Calculated properties

[SCAN] Fe3CoB4 [Imm2]: electronic DOS in a window of about ±0.2 eV centered on the Fermi energy = 0.379 states/eV per atom, spin polarization near the Fermi level = -41.92 %, maximum atom-resolved spin moment = 1.981 μ_B
[PW91] Zr4CoAu [I422, no. 97], sheared by +2.4% between the [100] and [001] axes: electronic DOS in a window of about ±0.2 eV centered on the Fermi energy = 1.296 states/eV per atom
[r²SCAN] Ru2B3 [P63/mmc]: electronic DOS in a window of about ±0.2 eV centered on the Fermi energy = 0.193 states/eV per atom
[LDA] TiTa2CN2 [P-6m2, no. 187], with the lattice vectors of TiW2CN2: electronic DOS in a window of about ±0.2 eV centered on the Fermi energy = 0.629 states/eV per atom, maximum atom-resolved spin moment = 0.000 μ_B
[PBE] CoPt [Pm-3m, no. 221], with the lattice vectors of CoFe: electronic DOS in a window of about ±0.2 eV centered on the Fermi energy = 1.760 states/eV per atom, spin polarization near the Fermi level = -46.13 %, maximum atom-resolved spin moment = 1.224 μ_B; vs experiment: CoPt (P4/mmm): ordered moment 1.7 μB (for Co, on a powder)
[r2SCAN+rVV10] Au4In [P-6m2, no. 187]: electronic DOS in a window of about ±0.2 eV centered on the Fermi energy = 0.279 states/eV per atom
[PBE] Ti3Mn3Sn2 [P-6m2, no. 187] (remark: doubtful): electronic DOS in a window of about ±0.2 eV centered on the Fermi energy = 1.196 states/eV per atom, spin polarization near the Fermi level = -24.96 %, maximum atom-resolved spin moment = 2.731 μ_B
[LDA] CoRu [P63/mmc]: electronic DOS in a window of about ±0.2 eV centered on the Fermi energy = 1.481 states/eV per atom, spin polarization near the Fermi level = -12.44 %, maximum atom-resolved spin moment = 1.084 μ_B
[PBEsol] Sn2CoZnS4 [P4/mmm]: electronic DOS in a window of about ±0.2 eV centered on the Fermi energy = 0.565 states/eV per atom, spin polarization near the Fermi level = -72.30 %
[PBEsol] Ag2PbSnS4 [C2/m, no. 12], uniaxially strained by -1.6% along [100]: electronic DOS in a window of about ±0.2 eV centered on the Fermi energy = 0.216 states/eV per atom, energy difference ΔE with respect to the unstrained lattice = 1.005 meV atom⁻¹, uniaxial stress σ (positive in tension) = -0.955 GPa
[PW91] WAl2 [Fm-3m, no. 225], with the lattice vectors of TaAl2: electronic DOS in a window of about ±0.2 eV centered on the Fermi energy = 1.223 states/eV per atom, avg. Fermi velocity vF = 3.376 10⁵ m/s
[PBEsol] NiPtAl6 [P-6m2, no. 187]: electronic DOS in a window of about ±0.2 eV centered on the Fermi energy = 0.490 states/eV per atom
[revPBE] ReIrCu2As6 [R-3, no. 148], pressurized to 4 GPa: electronic DOS in a window of about ±0.2 eV centered on the Fermi energy = 0.615 states/eV per atom
[PBE] RhAl [R-3m, no. 166]: electronic DOS in a window of about ±0.2 eV centered on the Fermi energy = 0.743 states/eV per atom, avg. Fermi velocity vF = 5.028 10⁵ m/s, GH = 66.92 GPa, VRH-averaged elastic modulus E = 177.5 GPa, E − E(P3m1) = -324.6 meV atom⁻¹, Poisson's ratio νH in the Hill approximation = 0.326
[PBE] rutile-type WO2: electronic DOS in a window of about ±0.2 eV centered on the Fermi energy = 0.294 states/eV per atom
[PBE] Cu2Co3 [P-3m1]: electronic DOS in a window of about ±0.2 eV centered on the Fermi energy = 1.315 states/eV per atom, spin polarization near the Fermi level = -82.20 %, maximum atom-resolved spin moment = 1.713 μ_B, directionally averaged bare plasma frequency = 4.506 eV, basal-plane Drude plasma energy ħω_p = 4.369 eV, free-carrier plasma energy in the c direction = 4.769 eV
[PBE] WCu [P4/nmm, no. 129], with the lattice vectors of TiCu: electronic DOS in a window of about ±0.2 eV centered on the Fermi energy = 0.669 states/eV per atom, avg. Fermi velocity vF = 3.580 10⁵ m/s
[LDA] CuPt-ordered Ga2AsSb [R3m] (remark: doubtful): electronic DOS in a window of about ±0.2 eV centered on the Fermi energy = 0.021 states/eV per atom
[r²SCAN] ordered In0.8Al0.2P0.2Sb0.8 [P4mm, no. 99]: electronic DOS in a window of about ±0.2 eV centered on the Fermi energy = 0.398 states/eV per atom
[WC] PdNi3Ge4 [Pm], -2.25% uniaxial strain along [001]: electronic DOS in a window of about ±0.2 eV centered on the Fermi energy = 0.279 states/eV per atom
[PBE] tetragonal LaC2 [I4/mmm, no. 139], pressurized to 6 GPa: electronic DOS in a window of about ±0.2 eV centered on the Fermi energy = 0.326 states/eV per atom, avg. Fermi velocity vF = 7.458 10⁵ m/s, directionally averaged bare plasma frequency = 5.858 eV, basal-plane Drude plasma energy ħω_p = 5.418 eV, free-carrier plasma energy in the c direction = 6.652 eV, ρ0λ averaged over transport directions = 12.02 10⁻¹⁶ Ω m²
[WC] WMo [R-3m], at 6 GPa: electronic DOS in a window of about ±0.2 eV centered on the Fermi energy = 0.750 states/eV per atom, avg. Fermi velocity vF = 6.983 10⁵ m/s
[WC] Li3Zr2Ir3B [R3m, no. 160]: electronic DOS in a window of about ±0.2 eV centered on the Fermi energy = 0.581 states/eV per atom
[PBEsol] Na2AgSn [P63/mmc, no. 194]: electronic DOS in a window of about ±0.2 eV centered on the Fermi energy = 0.559 states/eV per atom